DFT results

Task: estimate the HSE06 result for Mn5NiSn2N2 (I4/mmm) (remark: doubtful).
Answer: theoretical band gap 0.00 eV

Q: What does HSE06 give for PdSe2F (C2221) (+1% uniaxial strain along [100])?
A: The theoretical band gap is 0.00 eV.

Q: What does evGW0@r²SCAN give for monoclinic InGa3As4 (Pm) (cell parameters taken from InGa3P4)?
A: The theoretical band gap is 1.60 eV.
Measurements on In0.25Ga0.75As (alloy, F-43m) find a band gap of 1.18 eV (film, strained on GaAs, optical measurement).

Q: What does rMS-RPBEl give for hexagonal NbRu4Mo (P-6m2)?
A: The theoretical band gap is 0.00 eV.

Q: What does GAM give for monoclinic Zr2CoSi2 (C2/m)?
A: The theoretical band gap is 0.00 eV.

Task: estimate the HSE06 result for monoclinic PdIn4Sb (C2/m).
Answer: theoretical band gap 0.00 eV

Task: estimate the HSE06 result for trigonal Zn2Hg4Se5Te (P3m1) (biaxially strained by +3% in the (10-10) plane, cell otherwise fixed).
Answer: theoretical band gap 0.00 eV

Q: What does HSE06 give for Hf2NSe (P63/mmc)?
A: The theoretical band gap is 0.00 eV.

Task: estimate the HSE06+D3(BJ) result for orthorhombic P4Se3 (Pnma).
Answer: theoretical band gap 2.11 eV

Task: estimate the HSE06 result for hexagonal Ta2Ti3N5 (P-6m2).
Answer: theoretical band gap 0.00 eV

Task: estimate the HSE06 result for trigonal Ga2AlAs3 (P3m1) (+1.2% (0001) biaxial strain).
Answer: theoretical band gap 1.31 eV

Q: What does SCAN give for hexagonal KNbS2 (P-6m2)?
A: The theoretical band gap is 0.98 eV.

Task: estimate the r2SCAN result for tetragonal RhZnAl4 (I41/amd).
Answer: theoretical band gap 0.00 eV

Task: estimate the PBEsol result for tetragonal NiZn2Si (I4/mmm).
Answer: theoretical band gap 0.00 eV

Task: estimate the r2SCAN result for tetragonal AgCuHgGeSe4 (I-4) (biaxially strained by +1% in the (100) plane, cell otherwise fixed).
Answer: theoretical band gap 0.00 eV

Task: estimate the HISS+SOC result for 312 MAX phase Ti3C2Ge (-0.8% (0001) biaxial strain).
Answer: theoretical band gap 0.00 eV
In experiments on unstrained Ti3C2Ge (MAX phase, P63/mmc), the band gap is 0 eV (a metal, no gap).

Q: What does HISS+SOC give for hexagonal Sb2Te (biaxially strained by +3% in the (0001) plane, cell otherwise fixed) (remark: doubtful)?
A: The theoretical band gap is 0.30 eV.

Task: estimate the HSE06 result for monoclinic SnFe2I6 (C2/m).
Answer: theoretical band gap 2.33 eV

Q: What does SCAN give for monoclinic Li2SrI4 (C2/m)?
A: The theoretical band gap is 4.60 eV.

Q: What does PBEsol give for rhombohedral GaAl4AsSb4 (R3m) (-1.5% (0001) biaxial strain)?
A: The theoretical band gap is 0.00 eV.

Q: What does HISS+SOC give for tetragonal HfIr2In (P4/mmm)?
A: The theoretical band gap is 0.00 eV.

Task: estimate the HSE06 result for cubic Pt4AlGa3Ge4 (P-43m) (+2% strain along [001], no Poisson relaxation).
Answer: theoretical band gap 0.00 eV

Q: What does PBEsol give for B20-type RhGe?
A: The theoretical band gap is 0.00 eV.
In the lab, it shows a band gap of 0 eV (a metal, no gap).

Task: estimate the MS2 result for TiCu2Ag (P4mm).
Answer: theoretical band gap 0.00 eV